Compound	Symmetry	Case	Functional	Result	experiment
BaLa2MoO6	P21	-	DFT (r2SCAN)	largest local moment 1.04 μ_B; saturation magnetic polarisation J_s 0.00 T; energetic preference for ferromagnetism over the lowest-lying alternative ordering -2 meV per magnetic atom	-
Mg3Ti2VN6	C2/m	-	DFT (r2SCAN)	modulus of elasticity in shear 142 GPa; E 350 GPa	-
La6Gd2O11	P-3m1	-	DFT (r2SCAN)	E(lowest collinear) − E(spin spiral) 0.0 meV per magnetic atom; portion of the energy cost of twisting the magnetic order offset by frustrated couplings 20 %; angular deviation δθ from collinearity for the nearest twisted spin pair in the magnetic spiral 0.00 degrees; turn angle per unit length of the magnetic spiral 0 ° per nm	-
MnBi	P4/nmm	-	r2SCAN+rVV10	V/N 28.5 Å³/atom	MnBi (P63/mmc): volume 24.50 Å³/atom (diffraction)
Hf2SiO6	P-1	-	DFT (r2SCAN)	E_f -3.52 eV atom⁻¹	-
Ge2WO7	P-1	-	r2SCAN+rVV10	E_f -2.04 eV atom⁻¹	-
MgSnN2	I-42d	-	DFT (r2SCAN)	V/N 13.9 Å³/atom	-
TiSn2O4	C2/m	-	DFT (r2SCAN)	bulk elastic modulus 31 GPa	-
Mn3InGaAs4	P3m1	-	r2SCAN+rVV10	V/N 21.9 Å³/atom	-
GeC	P21/m	-	r2SCAN+rVV10	E_f 0.05 eV atom⁻¹	-
ScPtZn2	Fm-3m	(110) surface	DFT (r2SCAN)	γ_surf 1.52 J m-2	-
Fe2GaIrO6	R3	-	r2SCAN+U	net spin moment 0.00 μB per atom	-
PtMoO5	Cmcm	-	r2SCAN+rVV10	ρ 7.34 g/cm3; formation energy with respect to competing phases 160 meV per atom; atomization energy per atom 5.09 eV atom⁻¹	-
Nb7C2	C2/m	-	DFT (r2SCAN)	V/N 15.6 Å³/atom	-
Fe6CoRh2	I4/mmm	-	DFT (r2SCAN)	E_f -0.18 eV atom⁻¹	-
Ti2MoN4	Pnnm	-	DFT (r2SCAN)	V/N 10.5 Å³/atom	-
TiNb2O5	P63/mmc	-	r2SCAN+U	calculated bandgap energy 0.00 eV	-
Sr3V5O12	Ia-3d	-	r2SCAN+U	E_f -2.81 eV atom⁻¹	-
VMoP2	P-6m2	-	DFT (r2SCAN)	modulus of elasticity in shear 133 GPa; E 327 GPa	-
TaO2	P21/c	-	r2SCAN+rVV10	net spin moment 0.00 μB per atom	-
MoAgSbS	P63mc	-	r2SCAN+rVV10	bulk elastic modulus 92 GPa	-
Cu3MnScHfO6	P6322	transition: Néel	HSE06 fit to orders, Monte Carlo	T_N from exchange constants fitted to HSE06 energies of spin configurations 1 K	-
MgCdSi	Pm	-	DFT (r2SCAN)	ρ 4.36 g/cm3; formation energy with respect to competing phases 73 meV per atom; atomization energy per atom 2.51 eV atom⁻¹; total density of states (TDOS) at E_F 0.23 per eV per atom	-
LaTiN2	P4/nmm	-	PBEsol+DMFT at 600 K, paramagnetic	m*/m_DFT from DMFT 1.05; electronic specific heat coefficient γ per formula unit from dynamical mean-field theory 2.7 mJ/(mol K²); largest equal-time local moment along one axis in DMFT 1.35 μ_B; max. long-lived local moment m_z (DMFT, PM phase) 0.08 μ_B; paramagnetic DMFT band gap 0.0 eV	-